* cubic spinel ZnGa2O4, Ir_Zn, 1 of 4 replaced: DFT (PBEsol) ΔE_sub 6.47 eV
* Sc10Sb3As3 [#189], P_As, 1 of 6 replaced: DFT (LDA) (remark: doubtful: it includes the strain energy of another functional's geometry) ΔE_sub -0.06 eV
* Hf2FeCu (1 1 0) surface [#123], t_film = 6.6 Å: DFT (PBEsol) theoretical E_g 0.00 eV
* Cu2HgSiSSe3 (0 1 0) surface [#8], t_film = 8.0 Å: DFT (LDA) specific surface energy 0.67 J m-2
* Mg4Pd2Ag3 (10-10) surface [#164], t_film = 3.9 Å: r2SCAN+D3(BJ)-ATM (remark: doubtful) electronic DOS in a window of about ±0.2 eV centered on the Fermi energy 0.263 states/eV per atom
* Y2SSeH2 (11-20) surface [#164], t_film = 5.6 Å: r2SCAN+rVV10 E_vac − E_VBM 5.04 eV
* Ni4CuIn [#216], V_In^×, 24 atoms per supercell: DFT (LDA) (remark: not the ground state; doubtful) electronic DOS in a window of about ±0.4 eV centered on the Fermi energy 1.083 states/eV per atom
* Ag3Zn2Al6 [#166], Sn_Zn, 1 of 8 replaced: DFT (PBEsol) electronic DOS in a window of about ±0.4 eV centered on the Fermi energy 0.336 states/eV per atom
* Hf4C2SiGe [#187], Ge_C^×, relative to the pure elements, supercell of 32 atoms: DFT (r2SCAN) defect formation enthalpy ΔH_f 3.82 eV
* W3Mo2Ni [Amm2], (010) surface, 9.7 Å film: DFT (r2SCAN) electron work function 4.17 eV
* CdZnTe2 [I-42d]: SCAN+rVV10 mean atomic volume 30.9 Å^3/atom
* Sr5Ge2Si [#140], Ga_Si, 1 of 4 replaced: HSE03 electronic DOS in a window of about ±0.4 eV centered on the Fermi energy 0.527 states/eV per atom
* KAgCl3 [#15]: DFT (r2SCAN) mean atomic volume 27.8 Å^3/atom
* ZrVSb [#139]: OFR2 theoretical E_g 0.00 eV
* Cd5ZnS2Te4 [P3m1]: DD-PBE0 theoretical widest gap in the density of states around E_F 0.996 eV, theoretical energy separation between the highest filled and lowest empty states 0.996 eV
* EuRhAl4Si2 [#123], Ru_Rh, 1 of 4 replaced: MACE-MPA-0 (machine-learned potential) ΔE_sub 0.88 eV
* Ag2HgGeTe4 [#82], Tl_Hg, 1 of 4 replaced: r2SCAN+D3(BJ) ΔE_sub 0.49 eV
* C40 VSi2: DFT (PBEsol) mean atomic volume 12.5 Å^3/atom [experimental value: volume = 12.82 Å³/atom (diffraction)]
* CuAu5Sn4 (1 1 0) surface [#79], t_film = 17.8 Å: BLYP (remark: doubtful: it includes the strain energy of another functional's geometry) specific surface energy 0.26 J m-2
* Ti3VC2P2 [P3m1], (11-20) surface, 4.7 Å film: WC electronic DOS in a window of about ±0.2 eV centered on the Fermi energy 0.549 states/eV per atom
* Y5PtAu4 (1 0 1) surface [#123], t_film = 6.9 Å: DFT (PBEsol) specific surface energy 1.33 J m-2
* Ru2PtAl3 [P4/mmm]: PET-OMat-S (machine-learned potential) lowest q = 0 optical phonon frequency ν_opt (minus sign if imaginary) 85.22 cm⁻¹
* MgMoO4 [#125]: WC m_h* (harmonic average over directions) 2.791 m0
* Ni3Zn [#139]: BEEF-vdW electronic DOS in a window of about ±0.4 eV centered on the Fermi energy 1.076 states/eV per atom, spin polarisation in the vicinity of the Fermi level -34.84 %, largest atomic spin magnetic moment 0.361 μ_B
* Ti2Nb2C3N [#166]: DFT (PBEsol) lowest q = 0 optical phonon frequency ν_opt (minus sign if imaginary) 144.3 cm⁻¹
* FeAu5 [#12]: EAM (force field) bulk modulus 174 GPa
* RhPtNi2 (1 0 0) surface [#119], t_film = 3.6 Å: DFT (r2SCAN) specific surface energy 2.29 J m-2
* La2S3 [#167]: DFT (LDA) mean atomic volume 27.9 Å^3/atom [experimental value: La2S3 (Pnma): volume = 25.78 Å³/atom (diffraction)]
* B11 TiAu, Sn_Ti, 1 of 16 replaced: r2SCAN+SOC (remark: doubtful: it includes the strain energy of another functional's geometry) ΔE_sub 0.94 eV
* AgSn4 [P4/nbm]: SOGGA (remark: doubtful: it includes the strain energy of another functional's geometry) heat of formation -0.06 eV per atom
* BaHfS3 [#167]: DFT (PBEsol) m_h* (harmonic average over directions) 0.294 m0
* Hf3ZrW4Ag4 [#107]: DFT (PBEsol) shear sound speed (polycrystalline) 2.242 km s⁻¹, θ_D^el 287.7 K